crystal	space group	system	functional	remark	result	measured
Cs2NbI6	Fm-3m	-	PET-OMAD-S (machine-learned potential)	-	lowest optical phonon frequency at Γ (imaginary shown as negative) 24.88 1/cm	-
Nb2MoRu4Ag	P4/mmm	-3% equibiaxial strain in (001)	rSCAN	-	density of states within about 0.2 eV of the Fermi energy 0.799 states/eV per atom	-
Sr2SiGeH12	R-3m	-1.2% equibiaxial strain in (0001)	PBEsol+D3	-	theoretical band gap E_g 1.0 eV	-
GeIBr2	C2/m	at 3 GPa	GLLB-SC	-	effective mass of electrons 0.72 m_e	-
B19 TiAu	Pmma	+1.5% uniaxial strain along [010]	DFT (PBEsol)	-	total magnetic moment per atom 0.3 μB/atom	-
SiF4	I-43m	-	rVV10	-	polycrystalline shear modulus in the Voigt-Reuss-Hill approximation 4.97 GPa; modulus of elasticity (Hill average) 13.13 GPa; single-crystal elastic constant C11 13.74 GPa; single-crystal elastic constant C12 11.43 GPa; single-crystal elastic constant C44 11.62 GPa	-
W3Ge	Pm-3n	-	AM05	-	density of states within about 0.2 eV of the Fermi energy 0.476 states/eV per atom	-
orthorhombic perovskite SrMoO3	Imma	+1.5% strain along [001], no Poisson relaxation	DFT (PBEsol)	-	average nearest-neighbor distance 2.142 Å; minimum first-shell distance around Mo 1.976 Å; longest Mo–neighbour distance in the first coordination sphere 1.990 Å	-
KSrSb	P6_3/mmc	-	DFT-LDA	-	lowest optical phonon frequency at Γ (imaginary shown as negative) 72.90 1/cm	-
C6H5BrN2	P-1	-	r²SCAN+D4	-	volume 12 Å³/atom	-
Na2AlH5	P4/mmm	ε_biax = +3.6% in the (110) plane, all other strains zero	DFT (PBEsol)	-	direction-averaged hole mass m_h (harmonic mean) 0.966 m_e; median of the energy distribution of optical transitions 6.465 eV; strain energy 5.688 meV per atom; mean in-plane stress (negative in compression) 2.119 GPa	-
ordered LuAs0.5Sb0.5	R-3m	constrained to the Y2AsSb lattice	HSE06 hybrid DFT	-	theoretical band gap E_g 0.0 eV	-
HfTa2C	Cmmm	Cmmm site ordering, fraction of unlike pairs = 44%	DFT (PBEsol)	-	E_f -0.3 eV per atom	-
Hf2SnS5Se	P3m1	-	N12-SX	-	photon energy at which the absorption coefficient reaches 10 μm⁻¹ 2.728 eV; reflectance (589 nm) 26.07 %; n(589 nm) 3.087; 589 nm extinction coefficient 0.000; n(193 nm) 2.831; 193 nm extinction coefficient 1.829	-
BaSrZr2O6	Imm2	+2% strain along [100], no Poisson relaxation	r2SCAN meta-GGA	-	average nearest-neighbor distance 2.217 Å; minimum first-shell distance around O 2.094 Å; longest O–neighbour distance in the first coordination sphere 2.126 Å	-
BaPdO3	P6_3/mmc	-	PBEsol+DMFT	-	largest long-lived d-shell local moment in the paramagnetic state 0.011 μ_B; max. d-shell μ_inst 1.105 μ_B	-
Pt4Cd3Al	I4/mmm	-	DFT (PBEsol)	-	lowest optical phonon frequency at Γ (imaginary shown as negative) 67.38 1/cm	-
SiGe	P-4m2	+0.5% biaxial strain in the (100) plane	Tersoff (force field)	-	volume 21 Å³/atom	-
AsCl3	R-3	at p = 2 GPa	GW (G0W0 from PBE)	-	theoretical smallest direct gap 5.693 eV	-
Zn2Cd2SSeTe2	Amm2	-	GLLB-SC	-	effective mass of electrons 0.12 m_e	-
FeNi7B4	Cmm2	+1.5% shear, axes [001] and [010]	PBEsol+SOC	-	density of states within about 0.4 eV of the Fermi energy 0.707 states/eV per atom; largest local magnetic moment (spin contribution) 1.646 μ_B; maximum magnitude of the site-projected orbital moment 0.023 μ_B	-
MnPd2Ga	Fm-3m	-	MACE-MPA-0 (machine-learned potential)	-	polycrystalline shear modulus in the Voigt-Reuss-Hill approximation 22.87 GPa; modulus of elasticity (Hill average) 65.34 GPa; single-crystal elastic constant C11 153.2 GPa; single-crystal elastic constant C12 152.0 GPa; single-crystal elastic constant C44 73.54 GPa; ν_H 0.428	-
C52H32N6	P-1	at p = 0.5 GPa	rVV10	doubtful: the cell isn't fully relaxed	volume 10 Å³/atom	C52H32N6 (P-1) at ambient pressure: volume 10.63 Å³/atom (295 K, diffraction)
Cd2Sn2AsSb3	C2	ε_biax = -2.25% in the (100) plane, all other strains zero	DFT (PBEsol)	-	theoretical band gap E_g 0.0 eV	-